With HSE06 hybrid DFT, we obtain for the (101) facet of orthorhombic germanium monosulfide (a half-occupied layer of Ge termination above Ge and S, from the bulk band edges) a CBM depth below vacuum of 3.57 eV. When GeS (Pnma) is measured, the electron affinity is 4.11 eV (photoemission ionisation energy minus band gap).

With r2SCAN meta-GGA, we obtain for the (001) facet of tetragonal ordered ZnSe<sub>0.5</sub>S<sub>0.5</sub> in P-4m2, no. 115 (a half-occupied layer of Zn termination above S, from the bulk band edges) a CBM depth below vacuum of 3.55 eV.

Calculations on the (110) surface of Hf3SiO8 in P-43m (ending in 2 O over 2 Hf, from the bulk band edges) with HSE06 hybrid DFT yield a CBM depth below vacuum of 1.82 eV.

Calculations on the (001) facet of monoclinic SI<sub>2</sub>O<sub>6</sub> (iodosyl sulfate) in C2/c, no. 15 (O termination above 2 O, from the bulk band edges) with r2SCAN+rVV10 yield a CBM depth below vacuum of 5.19 eV.

Calculations on the (10-1) surface of Ca2AlTaO6 in P21/c (ending in half a plane of O over half a plane of O, O, Ca2AlTa, O and 2 O, from the bulk band edges) with r2SCAN meta-GGA yield a CBM depth below vacuum of 2.37 eV.

Calculations on the (001) facet of triclinic NdCuW<sub>2</sub>O<sub>8</sub> in P-1, no. 2 (a half-occupied layer of Cu termination above O, from the bulk band edges) with HSE06 hybrid DFT (remark: 4f levels left out) yield a CBM depth below vacuum of 4.48 eV.

With HSE06 hybrid DFT, we obtain for the (001) facet of monoclinic Ba<sub>2</sub>Ta<sub>6</sub>O<sub>15</sub>(TeO<sub>3</sub>)<sub>2</sub> in C2/m, no. 12 (a half-occupied layer of O termination above Ba, from the bulk band edges) a CBM depth below vacuum of 2.35 eV.

With HSE06 hybrid DFT, we obtain for the (001) facet of orthorhombic Ba<sub>2</sub>CuF<sub>6</sub> in Cmce, no. 64 (a half-occupied layer of F termination above F, from the bulk band edges) a CBM depth below vacuum of 3.16 eV.

With r2SCAN meta-GGA, we obtain for the (010) facet of monoclinic MgIn<sub>2</sub>F<sub>4</sub> in C2/c, no. 15 (2 F termination above 2 In, from the bulk band edges) a CBM depth below vacuum of 2.64 eV.

Calculations on the (10-10) facet of trigonal SrBi<sub>2</sub>O<sub>6</sub> in P-31m, no. 162 (a half-occupied layer of SrO<sub>2</sub> termination above Bi, from the bulk band edges) with r2SCAN meta-GGA yield a CBM depth below vacuum of 5.06 eV.

Calculations on the (31-1) facet of monoclinic Ba<sub>2</sub>LaMoO<sub>6</sub> in C2/m, no. 12 (O termination above O and O, from the bulk band edges) with r2SCAN+U yield a CBM depth below vacuum of 2.83 eV.

Calculations on the (001) facet of triclinic K<sub>3</sub>GeO<sub>3</sub>(NH<sub>2</sub>) in P-1, no. 2 (K termination above K and O, from the bulk band edges) with HSE06 hybrid DFT yield a CBM depth below vacuum of -1.13 eV.